Calculated properties

| formula | space group | system | functional | remark | result | measured |
|---|---|---|---|---|---|---|
| rock-salt lead telluride | Fm-3m | - | PET-MAD-S 1.6 (machine-learned potential) | - | volume 35 Å³ per atom | volume 33.36 Å³/atom (120 K, diffraction) |
| Ge2As2Te5 | P-3m1 | -0.8% biaxial strain in the (0001) plane | DFT-LDA | doubtful: the gap is so narrow that the bands may be inverted | mean electron mass 0.05 electron masses | - |
| AlInP2 | P-4m2 | +0.8% biaxial strain in the (001) plane | DFT-LDA | without LO-TO splitting | top optical phonon 416 cm⁻¹ | - |
| 4H-zinc selenide | - | - | SevenNet-l3i5 (machine-learned potential) | without LO-TO splitting | top optical phonon 214 cm⁻¹ | ZnSe (zinc blende, F-43m): highest zone-centre phonon 205 cm⁻¹ (powder, 300 K, Raman scattering) |
| TaTiSiGe | Pmmn | +2.4% biaxial strain in the (100) plane | r²SCAN | - | density of states within about 0.2 eV of the Fermi level 0.411 states/eV per atom; energy relative to the unstrained cell 12.26 meV/atom; mean in-plane stress, positive in tension 5.052 GPa | - |
| rock-salt magnesium sulfide | - | +5.4% shear strain between [001] and [110] | optB88-vdW | - | calculated band gap 2.5 eV | - |
| Ru2NbZrSi2 | Pm | - | GGA-PBE | - | shortest distance from Nb to its first shell of neighbours 2.667 Å; longest distance from Nb to its first shell of neighbours 3.447 Å | - |
| InKP2S7 | C2 | - | GGA-PBE | - | volume 27 Å³ per atom | volume 24.74 Å³/atom (diffraction) |
| PdCoLaSi2 | I-4m2 | - | GGA-PBEsol | - | density 7.128 g/cm³; mean distance to the nearest neighbour 2.549 Å; lattice constant a 4.110 Å; lattice constant c 9.939 Å; mean distance from the Pd site to its 4 nearest neighbours 2.394 Å | - |
| lithium aluminum disulfide | P3m1 | -3% biaxial strain in the (0001) plane | HSE | - | calculated smallest direct gap 2.863 eV | - |
| Sn6S | P-31c | -1% biaxial strain in the (0001) plane | rev-vdW-DF2 | - | density of states within about 0.4 eV of the Fermi level 0.515 states/eV per atom; mean in-plane stress, positive in tension -0.920 GPa | - |
| W2InCuO8 | P2 | - | GGA-PBEsol | doubtful | mean electron mass 1.99 electron masses | - |
| In2Al4As4BiP | P3m1 | at 3 GPa | r²SCAN | - | density of states within about 0.4 eV of the Fermi level 0.120 states/eV per atom | - |
| ZnMgO2 | P-4m2 | - | revTPSS | - | calculated smallest direct gap 1.830 eV | ZnMgO2 (alloy, P63mc): band gap 4.5 eV (film) |
| AuCsSe | Cmcm | +1.2% uniaxial strain along [100] | GGA-PBE | - | calculated smallest direct gap 1.845 eV | - |
| chalcopyrite NaPN2 | - | -1.6% biaxial strain in the (001) plane | PBE0@PBE | - | calculated smallest direct gap 7.027 eV | - |